At the HSE06 hybrid DFT level, GaInSe2 (#156) shows a computed smallest direct gap of 1.154 eV.
At the PBE0@PBE level, the (10-10) surface of wurtzite CdS (P63mc) (14.5 Å film) shows a computed smallest direct gap of 2.937 eV. When bulk CdS (wurtzite, P63mc) is measured, the band gap is 2.42 eV (at Γ).
According to DFT (PBE), CaO2Sr (#187) has a computed smallest direct gap of 3.427 eV.
According to HSE06@PBE, a GeO4Si(110) slab (#109) (6.5 Å thin film) has a computed smallest direct gap of 4.620 eV.
According to HSE06@PBE, a MgP2Si(010) slab (#33) (8.1 Å thin film) has a computed smallest direct gap of 2.411 eV. Experiment gives bulk MgP2Si (chalcopyrite, I-42d) a band gap of 2.34 eV (UV-vis-NIR transmittance).
According to HSE06@PBE, Bi2OS2 (P4/nmm) has a computed smallest direct gap of 1.237 eV. When Bi2OS2 (P4/nmm) is measured, the optical gap is 0.99 eV (from a Tauc plot that assumes a direct transition, at an unstated temperature, by diffuse reflectance, on a powder).
According to LAK, GaN2Sc (#156) has a computed smallest direct gap of 3.019 eV.
At the PBE0@PBE level, a 2D slab of α-GeSe (1 ML) shows a computed smallest direct gap of 2.198 eV. When GeSe (Pnma) is measured, the smallest direct gap is 1.52 eV (nanostructure, 4 layers, diffuse reflectance).
At the PBE+D3(BJ) level, an In3PSb2(010) slab (#44) (13.4 Å thin film) shows a computed smallest direct gap of 0.384 eV.
At the AM05 level, a MgO(110) slab (#216) (8.2 Å thin film) shows a computed smallest direct gap of 3.026 eV. Experimentally, bulk MgO (magnesia, Fm-3m) has a band gap of 7.8 eV.
According to HSE06@PBE, a 2D slab of GaIn3Se3Te (#8) (layer count 2) has a computed smallest direct gap of 1.636 eV.
According to revPBE+D3(BJ), an AsIn5P4(100) slab (#119) (6.4 Å thin film) has a computed smallest direct gap of 1.113 eV.